Computed values

| crystal | symmetry | system | functional | remark | result | experiment |
|---|---|---|---|---|---|---|
| Ag₂CdSnS₂Se₂ | No. 5 | neutral interstitial Sn (Snᵢ), periodic cell with 32 atoms | r2SCAN meta-GGA | - | calculated width of the largest electronic gap close to EF 0.626 eV; calculated highest occupied to lowest unoccupied eigenvalue gap 0.626 eV | - |
| Mg₂Pb₃S₅ | No. 12 | - | HSE06 hybrid DFT | - | calculated width of the largest electronic gap close to EF 0.730 eV; calculated highest occupied to lowest unoccupied eigenvalue gap 0.730 eV | - |
| SnGe₄O₉ | No. 5 | - | DD-r2SCANH | - | calculated width of the largest electronic gap close to EF 5.573 eV; calculated highest occupied to lowest unoccupied eigenvalue gap 5.573 eV | - |
| InGa₃P₃Sb | No. 6 | neutral Ga-site vacancy (V_Ga) (next to 4 P), periodic cell with 32 atoms | HSE06 hybrid DFT | - | calculated width of the largest electronic gap close to EF 0.809 eV; calculated highest occupied to lowest unoccupied eigenvalue gap 0.000 eV | - |
| GaAl₅Sb₆ | No. 146 | neutral Sb antisite on the Ga site (Sb_Ga), periodic cell with 48 atoms | DFT (PBEsol) | - | calculated width of the largest electronic gap close to EF 0.347 eV; calculated highest occupied to lowest unoccupied eigenvalue gap 0.347 eV | - |
| chalcopyrite AgAlS2 | I-42d | Na substituting for Al, 1 in 8 | HSE06 hybrid DFT | - | calculated width of the largest electronic gap close to EF 2.217 eV; calculated highest occupied to lowest unoccupied eigenvalue gap 0.386 eV; net spin magnetic moment per cell 2 μ_B; maximum atom-resolved spin moment 0.231 μ_B | undoped AgAlS2 (chalcopyrite, I-42d): band gap = 3.13 eV |
| LaCuSe₂ | No. 14 | - | DFT (PBEsol) | - | calculated width of the largest electronic gap close to EF 0.796 eV; calculated highest occupied to lowest unoccupied eigenvalue gap 0.796 eV | - |
| Cu₂CdGeTe₄ | No. 121 | Ag at the Cu position (Ag_Cu), 1 out of 8 | HSE06 hybrid DFT | doubtful | calculated width of the largest electronic gap close to EF 0.664 eV | - |
| B3Si | Imma | Bi substituting for Si (site 1 of 2), 1 in 16 | SOGGA | - | calculated width of the largest electronic gap close to EF 1.173 eV; calculated highest occupied to lowest unoccupied eigenvalue gap 0.000 eV | undoped B3Si (Imma): band gap = 2.0 eV (diffuse reflectance) |
| PbCd₅Se₆ | No. 146 | S at the Se position (S_Se) (site 2 of 4), 1 out of 24 | CAM-B3LYP | - | calculated width of the largest electronic gap close to EF 3.729 eV; calculated highest occupied to lowest unoccupied eigenvalue gap 3.729 eV | - |
| MgZn5S4Se2 | P3m1 | - | vdW-DF2 | - | calculated width of the largest electronic gap close to EF 1.500 eV; calculated highest occupied to lowest unoccupied eigenvalue gap 1.500 eV | - |
| Li₅NbO₅ | No. 15 | neutral O-site vacancy (V_O) (site 3 of 3), periodic cell with 44 atoms | LC-ωPBE | doubtful | calculated width of the largest electronic gap close to EF 6.125 eV | - |
| chalcopyrite CuGaSe₂ | No. 122 | vanadium at the Cu position, 1 out of 10 | DSH | doubtful | calculated width of the largest electronic gap close to EF 1.079 eV | undoped CuGaSe2 (chalcopyrite, I-42d): band gap = 1.68 eV (300 K) |
| LiV₃O₈ | No. 11 | neutral interstitial O (Oᵢ), periodic cell with 48 atoms | GW (G₀W₀@PBE) | - | calculated width of the largest electronic gap close to EF 2.449 eV; calculated highest occupied to lowest unoccupied eigenvalue gap 2.449 eV | - |
| SnSi₂N₄ | No. 9 | C at the N position (C_N) (site 2 of 4), 1 out of 16 | vdW-DF-cx | doubtful | calculated width of the largest electronic gap close to EF 0.998 eV | - |
| MgNbOsGa | F-43m | neutral Os vacancy, 32-atom cell | HSE06 hybrid DFT | - | calculated width of the largest electronic gap close to EF 0.390 eV; calculated highest occupied to lowest unoccupied eigenvalue gap 0.000 eV | - |
| Cd4ZnSSe4 | R3m | neutral S-on-Se antisite (site 1 of 4), 30-atom cell | HSE06 hybrid DFT | - | calculated width of the largest electronic gap close to EF 1.609 eV; calculated highest occupied to lowest unoccupied eigenvalue gap 1.609 eV | - |
| PbCdSn₂Se₄ | No. 2 | - | HSE06 hybrid DFT | - | calculated width of the largest electronic gap close to EF 0.781 eV; calculated highest occupied to lowest unoccupied eigenvalue gap 0.781 eV | - |
| BiSAt | P21/m | I substituting for At, 1 in 8 | rVV10 | - | calculated width of the largest electronic gap close to EF 1.116 eV; calculated highest occupied to lowest unoccupied eigenvalue gap 1.116 eV | - |
| Rb₂CdSe₂O₆ | No. 166 | S at the O position (S_O), 1 out of 24 | DD-r2SCANH | - | calculated width of the largest electronic gap close to EF 6.729 eV; calculated highest occupied to lowest unoccupied eigenvalue gap 6.729 eV | undoped Rb2CdSe2O6 (R-3m): band gap = 4.75 eV (powder, UV-vis diffuse reflectance) |
| Ag3VS3Se | R3m | Mg substituting for Ag, 1 in 12 | HSE06 hybrid DFT | - | calculated width of the largest electronic gap close to EF 1.398 eV; calculated highest occupied to lowest unoccupied eigenvalue gap 1.398 eV; net spin magnetic moment per cell 1 μ_B; maximum atom-resolved spin moment 1.003 μ_B | - |
| GaAl₅N₅P | No. 146 | - | HSE06 hybrid DFT | - | calculated width of the largest electronic gap close to EF 3.354 eV; calculated highest occupied to lowest unoccupied eigenvalue gap 3.354 eV | - |
| In₂Al₃P₂As₃ | No. 8 | neutral P-site vacancy (V_P) (next to 2 Al and 2 In), periodic cell with 30 atoms | HSE06 hybrid DFT | doubtful | calculated width of the largest electronic gap close to EF 1.124 eV; net spin magnetic moment per cell 0.000 μ_B; maximum atom-resolved spin moment 0.000 μ_B | - |
| Ba₂Ag₂SeTeF₂ | No. 99 | Sb at the Te position (Sb_Te), 1 out of 4 | HLE16 | - | calculated width of the largest electronic gap close to EF 2.006 eV; calculated highest occupied to lowest unoccupied eigenvalue gap 0.000 eV | - |